First-principles data

compound	symmetry	case	functional	remark	calculated energy gap [eV]	measured
1T-TiSe2	P-3m1	+1.5% biaxial strain in the (0001) plane, other dimensions held	PBE+D2	-	0.0	unstrained TiSe2 (1T, normal state (1x1x1), P-3m1): band gap = 0.07 eV (300 K, earlier equilibrium experiments)
MgZrN2	R-3m, no. 166	-	AM05	-	1.0	-
ordered ZrSi0.5Ge0.5O4	Pmmm, no. 47	(010) in-plane biaxial strain of -1%	PBEsol	-	1.5	-
TeCl2	P42/mnm, no. 136	-	HSE06	-	1.7	-
Mn2Ta2O7	Fd-3m	no spin	PBEsol+U	-	0.0	-
Ga6InAlN8	P-42m	-	GLLB-SC	-	2.8	-
SbBr3	C2/m, no. 12	-2.4% uniaxial deformation along [100], cell otherwise fixed	HSE06@PBE	-	2.8	-
CrVS4	P-6m2, no. 187	(0001) in-plane biaxial strain of +0.75%	LDA	-	0.0	-
ordered Zr0.75Hf0.25O2	P4/mmm, no. 123	pressurized to 1.5 GPa	rev-vdW-DF2	-	3.5	-
ordered Mg0.25Zn0.75O	P3m1, no. 156	(0001) in-plane biaxial strain of -1.2%	PBEsol	-	1.1	Mg0.25Zn0.75O (alloy, wurtzite, P63mc): band gap = 3.8 eV (film, 300 K, optical absorption)
Ga2AlN3	P3m1	at 12 GPa	HSE06@PBE	-	4.1	Ga2AlN3 (alloy, P63mc): band gap = 4.09 eV (film, photoluminescence peak)
Pb2HfTiO6	P4/mmm	-	PBE	-	1.7	-
SnSi2Ge3	C222, no. 21	(001) in-plane biaxial strain of -1%	HSE06@PBE	-	0.8	-
MgGe2PbO5	P3m1	at 0.5 GPa	optB86b-vdW	doubtful: the gap is so narrow that the bands may be crossed or inverted	0.0	-
CdS	P63mc, no. 186	(10-10) in-plane biaxial strain of +0.5%	GLLB-SC	-	2.2	unstrained CdS (wurtzite, zincblende): band gap = 2.42 eV (300 K, direct)
ordered KSnAs0.5Sb0.5	P3m1, no. 156	+2% uniaxial deformation along [1-100]	GW (G₀W₀@PBE)	doubtful: the step to a band edge, which was taken from another method's bands, may not hold here	0.2	-
Ba3HfTi2O9	P4mm, no. 99	-	WC	-	1.7	-
B2 TiNi	Pm-3m	-	LDA	-	0.0	band gap = 0 eV (austenite, metallic, no gap)
GeSi2O6	C222, no. 21	+1.6% uniaxial deformation along [001], cell otherwise fixed	HSE06@PBE	-	6.2	-
vacancy-ordered double perovskite Rb2TeCl6	Fm-3m, no. 225	-	GW (G₀W₀@PBE)	-	4.4	optical gap = 2.38 eV (300 K, diffuse reflectance)
ordered W0.5Mo0.5N	P3m1, no. 156	(11-20) in-plane biaxial strain of +0.75%	AM05	-	0.0	-
Hf2ZrSnSe8	I-42m	-	optB88-vdW	-	0.5	-
ordered KTa0.5Nb0.5O3	R3m, no. 160	-	HSE06@PBE	-	4.1	KTa0.5Nb0.5O3 (alloy): band gap = 3.6 eV
Bi2SbTe3	P3m1	-	PBE0@PBE	doubtful: the step to a band edge, which was taken from another method's bands, may not hold here	0.6	-
W3AgS3	P63/m, no. 176	-	SCAN	-	0.0	-
Ruddlesden-Popper Sr2ZrO4	I4/mmm	at 4 GPa	HSE06@PBE	-	5.2	-
cubic perovskite PbTiO3	-	-	HSEsol	-	2.6	-
Pb5CdTe6	C2/m, no. 12	+1% uniaxial deformation along [100]	PBEsol	-	0.2	-
ordered In0.25Ga0.5Al0.25Sb	Pmm2, no. 25	-1% uniaxial deformation along [100]	PBEsol	doubtful: the gap is so narrow that the bands may be crossed or inverted	0.1	-
TiSiO4	C2	+2% biaxial strain in the (001) plane	PBE	-	3.7	-
ordered SnS1.5Se0.5	Pmc21, no. 26	-	LDA	-	0.5	-
K2TaSbO6	Fm-3m, no. 225	-	SCAN	-	2.8	-